Computed values

Crystal	Symmetry	measured	Theory	Remark	Result
Cu2CdSiSeS3	Cm	-	HISS	-	calculated electronic band gap at the HISS level 2.63 eV; calculated difference between the lowest direct and fundamental band gaps (E_dir − E_g) in HISS 0.00 eV
CuPt-ordered GaAlAs2	-	-	HISS	-	calculated electronic band gap at the HISS level 2.07 eV; calculated difference between the lowest direct and fundamental band gaps (E_dir − E_g) in HISS 0.00 eV
24R-carborundum	-	band gap 2.73 eV (24R)	HISS	-	calculated electronic band gap at the HISS level 3.13 eV; calculated difference between the lowest direct and fundamental band gaps (E_dir − E_g) in HISS 1.28 eV
BaZn2O3	Cmc2_1	-	HISS	-	calculated electronic band gap at the HISS level 4.38 eV; calculated difference between the lowest direct and fundamental band gaps (E_dir − E_g) in HISS 0.00 eV
Cu2InBSe4	I-4	-	HISS	-	calculated electronic band gap at the HISS level 2.22 eV; calculated difference between the lowest direct and fundamental band gaps (E_dir − E_g) in HISS 0.00 eV
Pr2C2Te	C2/c	-	HISS	4f levels left out	calculated electronic band gap at the HISS level 0.00 eV
lithium metagallate (LiGaO2)	Pna2_1	band gap 5.6 eV (orthorhombic)	HISS	-	calculated electronic band gap at the HISS level 6.07 eV; calculated difference between the lowest direct and fundamental band gaps (E_dir − E_g) in HISS 0.00 eV
LiNbO3-type zinc metagermanate	-	-	HISS	-	calculated electronic band gap at the HISS level 4.72 eV; calculated difference between the lowest direct and fundamental band gaps (E_dir − E_g) in HISS 0.00 eV
CdAlSbTe	R3m	-	HISS	-	calculated electronic band gap at the HISS level 2.05 eV; calculated difference between the lowest direct and fundamental band gaps (E_dir − E_g) in HISS 0.00 eV
magnesium carbodiimide (MgCN2)	R-3m	-	HISS	-	calculated electronic band gap at the HISS level 5.73 eV; calculated difference between the lowest direct and fundamental band gaps (E_dir − E_g) in HISS 0.75 eV
gadolinium orthoaluminate perovskite	Pnma	optical gap 7.08 eV (host exciton energy)	HISS	-	calculated electronic band gap at the HISS level 7.69 eV; calculated difference between the lowest direct and fundamental band gaps (E_dir − E_g) in HISS 0.00 eV
MgCdSe2	Pna2_1	-	HISS	-	calculated electronic band gap at the HISS level 3.06 eV; calculated difference between the lowest direct and fundamental band gaps (E_dir − E_g) in HISS 0.00 eV